Simulation summary

According to hybrid DFT (HSE06), Ba2 O3 Pd1 in Immm has a computed E_g^dir of 2.15 eV.
At the hybrid DFT (HSE06) level, ordered Mg0.75Zn0.25S in Pmn21 shows a computed E_g^dir of 4.25 eV.
According to hybrid DFT (HSE06), fergusonite lanthanum niobate has a computed E_g^dir of 5.44 eV. In the lab, it shows a band gap of 4.35 eV (monoclinic fergusonite, powder, UV-vis diffuse reflectance).
At the hybrid DFT (HSE06) level, ilmenite-type zinc metagermanate shows a computed E_g^dir of 4.64 eV, a mass density of 6.25 g cm⁻³ and a formation energy with respect to competing phases of 37 meV/atom.
According to hybrid DFT (HSE06), Ge1 Sb2 Se4 in R-3m has a computed E_g^dir of 0.19 eV and a computed band gap including spin-orbit coupling of 0.07 eV.
According to r2SCAN+U, Ba2 O9 V3 in Cc has a computed E_g^dir of 1.61 eV and a computed band gap including spin-orbit coupling of 1.61 eV.
At the r2SCAN+rVV10 level, WTe4O5F20 in P-1 shows a computed E_g^dir of 4.12 eV.
According to hybrid DFT (HSE06), sulvanite-type copper vanadium telluride in P-43m has a computed E_g^dir of 1.35 eV and a computed band gap including spin-orbit coupling of 1.05 eV.